orthorhombic WMn$_{2}$B$_{4}$ [Immm, no. 71] by r²SCAN → bulk modulus K 274 GPa
hexagonal Ag$_{3}$Ni$_{2}$O$_{6}$ [P6$_{3}$/mcm, no. 193] by r²SCAN → bulk modulus K 129 GPa
NdCo2Ge2 [I4/mmm, no. 139] by r²SCAN → bulk modulus K 114 GPa
orthorhombic Fe$_{2}$AlB$_{2}$ [Cmmm, no. 65] by PBEsol → bulk modulus K 216 GPa; vs experiment: bulk modulus 162.4 GPa (298 K, mechanical resonance)
Ti3Mn4Ru2Ge3 [I4/mmm] by r²SCAN → bulk modulus K 132 GPa
orthorhombic CaRu$_{2}$O$_{6}$ [Pnma, no. 62] by r²SCAN → bulk modulus K 151 GPa
monoclinic Mg$_{9}$V$_{16}$O$_{25}$ [C2/m, no. 12] by r²SCAN+U → bulk modulus K 178 GPa
GeP [Fm-3m] by r²SCAN+rVV10 → bulk modulus K 102 GPa
cubic MnNi$_{6}$Ge [Fm$\bar{3}$m, no. 225] by r²SCAN → bulk modulus K 195 GPa
cubic Sr$_{2}$HgSn [Fm$\bar{3}$m, no. 225] by r²SCAN+rVV10 → bulk modulus K 35 GPa
trigonal Ti$_{6}$N [P$\bar{3}$1c, no. 163] by r²SCAN → bulk modulus K 140 GPa
monoclinic VO [P2/c, no. 13] by r²SCAN+U → bulk modulus K 182 GPa
tetragonal TaAu$_{2}$ [I4/mmm, no. 139] by r²SCAN → bulk modulus K 176 GPa
hexagonal Co$_{3}$Rh$_{2}$Pt [P6$_{3}$22, no. 182] by r²SCAN → bulk modulus K 238 GPa
monoclinic AuGeP [Cc, no. 9] by r²SCAN+rVV10 → bulk modulus K 96 GPa
VCr3Al2 [P4mm] by r²SCAN → bulk modulus K 113 GPa
trigonal SrTh$_{2}$H$_{6}$ [P$\bar{3}$m1, no. 164] by r²SCAN → bulk modulus K 71 GPa
rhombohedral FeNi$_{3}$Ge$_{4}$ [R3, no. 146] by r²SCAN → bulk modulus K 136 GPa
Ti15VO24 [P1] by r²SCAN+U → bulk modulus K 194 GPa
monoclinic Ca$_{3}$NbO$_{6}$ [P2$_{1}$, no. 4] by r²SCAN → bulk modulus K 115 GPa
monoclinic SrNiP$_{2}$O$_{7}$ [P2$_{1}$/c, no. 14] by r²SCAN+U → bulk modulus K 72 GPa
Ba2LaTaO6 [Fm-3m] by r²SCAN → bulk modulus K 136 GPa
tetragonal CoCrF$_{7}$ [I$\bar{4}$, no. 82] by r²SCAN+U+rVV10 → bulk modulus K 47 GPa
Ge by r²SCAN → bulk modulus K 71 GPa; vs experiment: bulk modulus 77 GPa (diamond cubic)